{"compound": "Cu2MgO4", "space_group": "Fd-3m", "method": "r²SCAN", "bulk modulus [GPa]": 172}
{"compound": "Mo3MnIr12", "space_group": "P-6m2", "method": "r²SCAN", "bulk modulus [GPa]": 340}
{"compound": "Zr2B2N", "space_group": "R-3m", "method": "r²SCAN", "bulk modulus [GPa]": 250}
{"compound": "Nb2FeC", "space_group": "P6_3/mmc", "method": "PBEsol", "bulk modulus [GPa]": 206}
{"compound": "CdFeInTiO6", "space_group": "Pmn2_1", "method": "r²SCAN+U", "bulk modulus [GPa]": 174}
{"compound": "Sr2Cu(PO4)2", "space_group": "C2/m", "method": "r²SCAN+U", "bulk modulus [GPa]": 74}
{"compound": "Ti2ReIr", "space_group": "Cmcm", "method": "r²SCAN", "bulk modulus [GPa]": 250}
{"compound": "PrZn3", "space_group": "Pnma", "method": "r²SCAN", "bulk modulus [GPa]": 66}
{"compound": "Ba3Mn2O8 (barium manganate(V))", "space_group": "R-3m", "method": "r²SCAN+U", "bulk modulus [GPa]": 79}
{"compound": "Mn2C", "space_group": "Pbcn", "method": "r²SCAN", "bulk modulus [GPa]": 157}
{"compound": "Ca3MnAsF5", "space_group": "R-3m", "method": "r²SCAN+U", "bulk modulus [GPa]": 71}
{"compound": "GaSnSb", "space_group": "P6_3mc", "method": "r²SCAN+rVV10", "bulk modulus [GPa]": 50}
{"compound": "HoIr3B", "space_group": "Pm-3m", "method": "r²SCAN", "bulk modulus [GPa]": 242}
{"compound": "NbVMn6", "space_group": "P4/mmm", "method": "r²SCAN", "bulk modulus [GPa]": 92}
{"compound": "Ba4Ru3O12", "space_group": "R-3m", "method": "r²SCAN", "bulk modulus [GPa]": 113}
{"compound": "Fe2MoO6", "space_group": "Cc", "method": "r²SCAN+U", "bulk modulus [GPa]": 167}
{"compound": "Ca2ZrS4", "space_group": "Cmmm", "method": "r²SCAN+rVV10", "bulk modulus [GPa]": 49}
{"compound": "TaFeSi", "space_group": "Pnma", "system": "no spin", "method": "r²SCAN", "bulk modulus [GPa]": 251}
{"compound": "CuAu-ordered In0.5Al0.5As", "method": "r²SCAN+rVV10", "bulk modulus [GPa]": 69}
{"compound": "RaMn2N2", "space_group": "I4/mmm", "method": "r²SCAN", "bulk modulus [GPa]": 90}
{"compound": "ThVN3", "space_group": "R3c", "method": "r²SCAN", "bulk modulus [GPa]": 167}
{"compound": "Fe5Al8", "space_group": "I-43m", "method": "r²SCAN", "bulk modulus [GPa]": 133}
{"compound": "MnHf3N3", "space_group": "P4/nmm", "method": "r²SCAN", "bulk modulus [GPa]": 233}
{"compound": "CaHgGe", "space_group": "Pnma", "method": "r²SCAN+rVV10", "bulk modulus [GPa]": 59}
{"compound": "CuNi3O6", "space_group": "Cmmm", "method": "r²SCAN", "bulk modulus [GPa]": 222}
{"compound": "LiFe2Pd3Al6", "space_group": "P-3m1", "method": "r²SCAN", "bulk modulus [GPa]": 131}
{"compound": "CaPm2TlN", "space_group": "P4/mmm", "method": "r²SCAN+rVV10", "bulk modulus [GPa]": 78}
{"compound": "Rb2GeF6 (rubidium hexafluorogermanate)", "space_group": "P4/mmm", "method": "r²SCAN", "bulk modulus [GPa]": 28}
{"compound": "CaMnGeO4", "space_group": "Pnma", "method": "r²SCAN+U+rVV10", "bulk modulus [GPa]": 108}
{"compound": "LiCuAl2Te4", "space_group": "I-4", "method": "r²SCAN+rVV10", "bulk modulus [GPa]": 44}
{"compound": "GaF3 (gallium fluoride)", "space_group": "R-3c", "measured": "bulk modulus = 28 GPa (powder, angle-dispersive X-ray diffraction up to 10 GPa)", "method": "r²SCAN", "bulk modulus [GPa]": 43}
{"compound": "LiTcO4", "space_group": "F-43m", "method": "r²SCAN", "bulk modulus [GPa]": 22}